Task: estimate the GGA-PBEsol result for Sc3Ru3BP2 (P-62m).
Answer: bulk resistivity at room temperature 36 μΩ-cm

Task: estimate the r²SCAN result for the (221) surface of Ca3SnF2 (Cmcm).
Answer: surface energy γ 0.7 J m-2

Q: What does r²SCAN give for Zr2SnO6 (P-31m)?
A: The bulk elastic modulus is 201 GPa.

Task: estimate the r2SCAN+rVV10 result for tetragonal Al₂BiAs (aluminum bismuth arsenide) (I4̄2d, No. 122).
Answer: bulk elastic modulus 60 GPa

Task: estimate the r²SCAN result for Y3SnN (Pm-3m).
Answer: transparency bandwidth above the lowest plasmon energy 0.00 eV, width of the photon-energy range with indefinite permittivity 0.00 eV, CIELAB chroma C*ab 20, lightness index L* 61.7, a* (+ red, − green) 16 and b* value -12

Task: estimate the r²SCAN result for orthorhombic PrRu₂Al₁₀ intermetallic (Cmcm, No. 63) (remark: 4f moments left out).
Answer: magnetic moment 0.0 μ_B/atom

Task: estimate the r²SCAN result for B₂O₃-I.
Answer: ε_elec from r2SCAN 2.69

Q: What does HSE give for tetragonal Cu₂InBS₄ (I4̄2m, No. 121)?
A: The computed minimum direct band gap is 1.40 eV.

Q: What does Boltzmann equation in r2SCAN+rVV10 give for rhombohedral ordered CdTe₀.₂₅S₀.₇₅ (R3m, No. 160)?
A: The off-diagonal share of the lattice thermal conductivity at 300 K from r2SCAN Boltzmann transport is 2.68 %, the highest-to-lowest directional ratio of lattice thermal conductivity κl at 300 K obtained by solving the BTE with r2SCAN force constants is 1.58, the lattice thermal conductivity along the least conductive direction at 300 K (BTE, r2SCAN) is 2.70 W/(m·K), the average frequency-normalised phonon linewidth at 300 K (Boltzmann transport, r2SCAN) is 1.80 % and the isotropically averaged lattice contribution to the thermal conductivity at 300 K (vdW-corrected r2SCAN) is 3.74 W/(m·K).

Task: estimate the r2SCAN+rVV10 result for triclinic As₂OS₂ (P1̄, No. 2).
Answer: magnetic moment 0.0 μ_B/atom

Q: What does HSE give for In2AlAs3 (I-4m2)?
A: The computed minimum direct band gap is 1.13 eV and the computed electronic band gap Eg with SOC included is 1.01 eV.

Task: estimate the r²SCAN result for orthorhombic Zr₁₂Tl₃Sn intermetallic (Pmmm, No. 47) (remark: the magnetic order is undecided).
Answer: maximum local magnetic moment 0.16 Bohr magnetons, magnetic polarization J 0.05 T, Fermi-level spin polarization magnitude 27 % and energy gain of the FM state over the most stable alternative spin configuration 1 meV per magnetic atom

Task: estimate the r²SCAN result for orthorhombic Ca₂Si.
Answer: bulk elastic modulus 39 GPa

Task: estimate the r²SCAN result for tetragonal Sc₂BiO (scandium bismuth oxide) (P4/nmm, No. 129).
Answer: ΔEf -1.6 eV atom⁻¹

Task: estimate the r2SCAN+rVV10 result for a (101̄4) slab of rhombohedral Pb₄GeTeS₄ (R3m, No. 160).
Answer: surface energy γ 0.4 J m-2

Task: estimate the r²SCAN result for orthorhombic GeS₂ (Fdd2, No. 43).
Answer: volume per atom 27 Å^3/atom
When GeS2 (Fdd2) is measured, the volume is 24.82 Å³/atom (diffraction).

Q: What does r²SCAN give for rhombohedral CuGeAsS (R3m, No. 160)?
A: The r2SCAN electron-phonon coupling constant λ at a doping of 0.1 holes per atom is 0.16, the logarithmic average phonon frequency ω_log at 0.1 holes per atom in r2SCAN is 14.9 meV, the r2SCAN superconducting transition temperature from anisotropic theory with 0.1 holes per atom is 0.0 K and the r2SCAN superconducting transition temperature at a doping of 0.1 holes per atom is 0.0 K.

Q: What does phonons alone in r2SCAN, at 300 K give for NiRh2Zn3 (P4/mmm)?
A: The r2SCAN electron mean free path at 300 K is 19.5 nm.

Q: What does HSE give for CdInSbTe (R3m)?
A: The computed minimum direct band gap is 0.81 eV.

Q: What does Boltzmann equation in PET-MAD, on a structure that the potential relaxed and DFT didn't give for orthorhombic ordered Mg₀.₅Hg₀.₅Se (Pmn2₁, No. 31) (temperature: 300)?
A: The κC/(κP + κC) at 300 K (phonon BTE, ML potential) is 7.00 %, the relative contribution of four-phonon processes to the scattering of heat-carrying modes at 300 K, from the Boltzmann transport equation with a machine-learned potential is 27.0 %, the phonon mean free path at 50% cumulative lattice thermal conductivity at 300 K (BTE, machine-learning potential) is 42.0 nm, the MLIP lattice thermal conductivity in the a direction at 300 K from the phonon BTE is 1.74 W/(m·K), the b-axis lattice thermal conductivity at 300 K (machine-learned interatomic potential, phonon BTE) is 0.86 W/(m·K) and the c-axis phonon thermal conductivity κph at T = 300 K (Boltzmann transport equation, MLFF) is 1.24 W/(m·K).

Task: estimate the r2SCANh result for orthorhombic CaTiO₃.
Answer: ΔEf -3.5 eV atom⁻¹
Measurements on it find a formation enthalpy of -1658.5 kJ/mol (perovskite, 298 K).

Task: estimate the r2SCAN+rVV10 result for 2H-SnS₂.
Answer: bulk elastic modulus 36 GPa
Measurements on it find a bulk modulus of 27.9 GPa.

Task: estimate the r²SCAN result for orthorhombic BaZn₂O₃ (barium zinc oxide) (Immm, No. 71).
Answer: largest eigenvalue of κ_lat (r2SCAN, phonon BTE, T = 300 K) 4.30 W/(m·K) and r2SCAN lattice thermal conductivity for 50 nm grains normalized to the bulk value at 300 K 67 %

Task: estimate the r²SCAN result for orthorhombic Ti₃IrO (titanium iridium oxide) (Cmcm, No. 63).
Answer: shear modulus 95 GPa and Young's modulus (Y) 248 GPa